DFT results

PBE gives CdZnSc4O8 [F-43m] an electron effective mass of 0.40 m₀.
PBE gives In$_2$GaAsSb$_2$ [#156] ([1-100] axis strained uniaxially by +1%) a lattice parameter a of 4.521 Å, a c-axis lattice parameter of 10.99 Å, a density ρ of 5.311 g/cm³, a mean nearest-neighbour (NN) spacing of 2.696 Å, a shortest bond length from Sb to its first coordination sphere of 2.686 Å and a longest center-to-vertex distance in the Sb coordination polyhedron of 2.881 Å.
PW91 predicts that LuNbO$_4$ [#115] (remark: doubtful) has an electron effective mass of 0.59 m₀.
BLYP predicts that CaZrSb$_2$ [#166] has a N(E) within ~0.2 eV of E$_F$ of 0.235 states/eV per atom, a mean Fermi velocity ⟨v$_F$⟩ of 5.037 10⁵ m/s, a VRH shear modulus G of 28.56 GPa, an aggregate Young's modulus Y (VRH) of 72.03 GPa, a stiffness matrix element C11 of 87.64 GPa and a stiffness matrix element C12 of 27.47 GPa.
PBE+D3(BJ) predicts that 4H-SnSe$_2$ (biaxially strained by -4.5% in the (0001) plane, cell otherwise fixed) has a mean nearest-neighbour (NN) spacing of 2.681 Å, a shortest bond length from Se to its first coordination sphere of 2.680 Å and a longest center-to-vertex distance in the Se coordination polyhedron of 2.683 Å.
PET-MAD-S 1.6 (machine-learned potential) predicts that Li2CuP [Fm-3m] has a heat of formation of -0.31 eV/atom.
PBEsol predicts that ZrVTe$_8$ [#89] has a volume of 28.5 Å3/atom.
PET-OMat-S (machine-learned potential) gives GeSnO4 [F-43m] a polycrystalline longitudinal sound velocity of 6.349 km s⁻¹, a shear sound speed (polycrystalline) of 2.487 km s⁻¹ and a θ$_D$ from elastic constants of 286.7 K.
PBE gives Sr2AlNbO6 [P4/mmm] a lowest optical phonon frequency at Γ (imaginary shown as negative) of 66.44 cm-1.
PET-MAD-S 1.6 (machine-learned potential) gives Li$_8$GeO$_6$ [#185] a stiffness matrix element C44 of 62.61 GPa, a ν$_{VRH}$ of 0.219, a polycrystalline longitudinal sound velocity of 7.625 km s⁻¹, a shear sound speed (polycrystalline) of 4.574 km s⁻¹ and a θ$_D$ from elastic constants of 718.7 K.
Experiment gives SiSe2 (Ibam) a volume of 28.25 Å³/atom (diffraction). r2SCAN predicts that SiSe$_2$ [#136] has a volume of 21.9 Å3/atom.
r2SCAN+rVV10 predicts that an ultrathin sheet of ZrSSe (keeping the SnSSe lattice) (remark: doubtful) has a CBM depth below vacuum of 5.20 eV.